Compound	Symmetry	Case	Method	Result	experiment
tetragonal Cu2Si2Y	I4/mmm	compare: elements	DFT (PBEsol)	Eg (PBEsol) 0.00 eV	-
orthorhombic F7Na2NiV	Imma	-	r2SCAN meta-GGA	crystallographic density Dx 3.50 g cm⁻³; energy above the convex hull of competing phases 7 meV per atom; cohesive energy 4.53 eV/atom	-
tetragonal CsFHg	P4/nmm	-	r2SCAN+rVV10	magnetic moment 0.0 μB per atom	-
orthorhombic BaIrO3	Pnma	-	DFT (PBE)	saturation magnetisation μ_0M_s 0.00 T; magnitude of the spin polarization at the Fermi level 0.0 %; energy by which FM order is favored over the best competing order -3 meV per magnetic atom	BaIrO3 (9R, C2/m): saturation moment per atom 0.006 μB (single crystal, weak ferromagnetism, approximate, below Tc)
orthorhombic CoF6Zr	Pmmm	-	r2SCAN+U	crystallographic density Dx 3.27 g cm⁻³; energy above the convex hull of competing phases 92 meV per atom	-
rhombohedral Pt3Y2Zn14	R-3m	-	r2SCAN meta-GGA	formation energy -0.5 eV/atom	-
dolerophanite (Cu2O5S)	-	-	r2SCAN+rVV10	formation energy -1.1 eV/atom	formation enthalpy -917 kJ/mol (powder, 298.15 K, HCl solution calorimetry)
rhombohedral CdO3Pb	R-3	-	r2SCAN+rVV10	crystallographic density Dx 8.83 g cm⁻³; energy above the convex hull of competing phases -6 meV per atom; cohesive energy 3.78 eV/atom	-
orthorhombic Bi2HgNa2Pt	Pmc21	ISPIN = 1	r2SCAN meta-GGA	formation energy -0.3 eV/atom	-
monoclinic CuI3K	C2/m	-	r2SCAN meta-GGA	formation energy -0.7 eV/atom	-
tetragonal F4KSn	P4/mmm	-	DFT (PBE)	magnetic moment 0.0 μB per atom	-
orthorhombic GeLi2MgO4	Imma	-	HSE06 hybrid DFT	calculated band gap 5.4 eV	GeLi2MgO4 (orthorhombic Pmn2_1, Pmn21): band gap 5.47 eV (powder, 300 K, diffuse reflectance spectroscopy)
rhombohedral BrHg8I	R3m	-	optB86b-vdW	formation energy -0.1 eV/atom	-
Cs2CeCl6	P-3m1	-	r2SCAN+rVV10	volume per atom 32 Å^3/atom	volume 32.48 Å³/atom (diffraction)
YNi3B2	P6/mmm	-	r2SCAN meta-GGA	K0 202 GPa	-
monoclinic Mg4Ni2O8Pt	C2/m	-	r2SCAN+U	crystallographic density Dx 5.93 g cm⁻³	-
tetragonal AuCs3F6	I4/m	-	r2SCAN+rVV10	volume per atom 22 Å^3/atom	-
CeMoO3	R3c	-	r2SCAN+U	formation energy -2.9 eV/atom	-
orthorhombic Ca2GePd2	Fdd2	-	r2SCAN meta-GGA	shear modulus μ 26 GPa; Young modulus 69 GPa	-
tetragonal FePrSi	P4/nmm	-	DFT (PBE)	volume per atom 20 Å^3/atom	-
tetragonal Ca3N4Zn	P4/mmm	-	r2SCAN meta-GGA	largest site-resolved magnetic moment 0.26 μ_B; saturation magnetisation μ_0M_s 0.00 T; magnitude of the spin polarization at the Fermi level 0.0 %; energy by which FM order is favored over the best competing order -44 meV per magnetic atom	-
rhombohedral CrF3	R-3c	-	DFT (PBE)	formation energy -2.6 eV/atom	formation enthalpy -1159 kJ/mol (298 K)
triclinic Li2Mg5Ni3O10	P-1	compare: mixture	RPBE against the same mixture	ΔE_RPBE vs. competing-phase mixture 26 meV per atom	-
Sb2C6AsF9	P1	-	r2SCAN+rVV10	crystallographic density Dx 3.76 g cm⁻³; energy above the convex hull of competing phases 25 meV per atom; cohesive energy 5.09 eV/atom	-